According to r²SCAN, Co4 Nb1 Rh1 in F-43m (remark: doubtful; without LO-TO splitting) has a top zone-centre optical mode of 346 cm-1.
At the r²SCAN level, Pt3S8 in R-3 (remark: without LO-TO splitting) shows a top zone-centre optical mode of 485 cm-1.
According to GGA-PBEsol, MnCo in Pmma (remark: without LO-TO splitting) has a top zone-centre optical mode of 322 cm-1.
According to GGA-PBEsol, ordered Ta₀.₄Nb₀.₆ in Fmmm (remark: without LO-TO splitting) has a top zone-centre optical mode of 168 cm-1.
At the GGA-PBEsol level, CaIr2As2 in I4/mmm (remark: without LO-TO splitting) shows a top zone-centre optical mode of 270 cm-1.
According to PBEsol+D3(BJ), NaCl-type CdS (uniaxial strain ε = +1.5% along [001]) (remark: without LO-TO splitting) has a top zone-centre optical mode of 174 cm-1. In experiments on CdS (F-43m), the highest zone-centre phonon is 246 cm⁻¹ (film, 4.1 nm, 100 K, in situ resonant Raman).
According to GGA-PBEsol, C4 Cr2 Hf1 Si1 in P3m1 (remark: without LO-TO splitting) has a top zone-centre optical mode of 710 cm-1.
According to CHGNet 0.3.0+D3(BJ) (machine-learned potential), Ge2 O7 Y2 in C2/m (remark: without LO-TO splitting) has a top zone-centre optical mode of 882 cm-1.
According to GGA-PBEsol, Ge1 In1 Te2 in R-3m (remark: without LO-TO splitting) has a top zone-centre optical mode of 147 cm-1.
At the GGA-PBEsol level, Cd1 S4 Sn3 in P4/mmm (remark: without LO-TO splitting) shows a top zone-centre optical mode of 237 cm-1.
At the GGA-PBEsol level, BaTiO3 in Amm2 (remark: without LO-TO splitting) shows a top zone-centre optical mode of 518 cm-1. When BaTiO3 (Amm2) is measured, the highest zone-centre phonon is 532 cm⁻¹ (Raman scattering).
At the HSE06+D3(BJ) level, F in I4/m (at p = 1 GPa) (remark: without LO-TO splitting) shows a top zone-centre optical mode of 1102 cm-1.
According to PET-MAD-S 1.6 (machine-learned potential), wurtzite InN in P6₃mc (remark: without LO-TO splitting) has a top zone-centre optical mode of 570 cm-1. Measurements on InN (F-43m) find a highest zone-centre phonon of 457 cm⁻¹ (film, Raman scattering).
At the r²SCAN level, As1 N1 O1 in P-4 (remark: without LO-TO splitting) shows a top zone-centre optical mode of 970 cm-1.
At the rVV10 level, 1T-SnS₂ (+0.8% (10-10) biaxial strain) (remark: without LO-TO splitting) shows a top zone-centre optical mode of 312 cm-1. As measured, unstrained SnS2 (P-3m1) has a highest zone-centre phonon of 339 cm⁻¹ (single crystal, room-temperature far-infrared reflectivity).
According to r²SCAN+D3(BJ), ordered Ta₀.₇₅Nb₀.₂₅Se₂ in R-3m (remark: without LO-TO splitting) has a top zone-centre optical mode of 286 cm-1.
At the HSE03 level, barium monoferrite (BaFe₂S₄) in I4/m (remark: without LO-TO splitting) shows a top zone-centre optical mode of 396 cm-1.
According to r²SCAN, wurtzite InAs in P63mc (+2% uniaxial strain along [11-20], other dimensions held) (remark: without LO-TO splitting) has a top zone-centre optical mode of 206 cm-1. When InAs (P63mc) is measured, the highest zone-centre phonon is 217.2 cm⁻¹ (nanostructure, 78 K, Raman scattering).
At the LDA level, δ′-Ti₂N (remark: without LO-TO splitting) shows a top zone-centre optical mode of 672 cm-1.
At the GGA-PBEsol level, Ag3 Ca2 Ga1 in Cm (remark: without LO-TO splitting) shows a top zone-centre optical mode of 194 cm-1.
According to MACE-MPA-0 (machine-learned potential), Cu2 Ge1 S3 in Imm2 (uniaxial strain ε = -1.5% along [010]) (remark: without LO-TO splitting) has a top zone-centre optical mode of 360 cm-1.
At the PET-MAD-S 1.6 (machine-learned potential) level, Al3 Zn1 in C2/m (remark: without LO-TO splitting) shows a top zone-centre optical mode of 333 cm-1.
According to PET-OMAD-S (machine-learned potential), Cu1 O1 Sc1 Te1 in P4/nmm (remark: without LO-TO splitting) has a top zone-centre optical mode of 515 cm-1.
According to GGA-PBEsol, Mg1 Na2 Se4 Zr1 in P2/m ((010) plane strained biaxially by +1%, remaining dimensions unchanged) (remark: without LO-TO splitting) has a top zone-centre optical mode of 268 cm-1.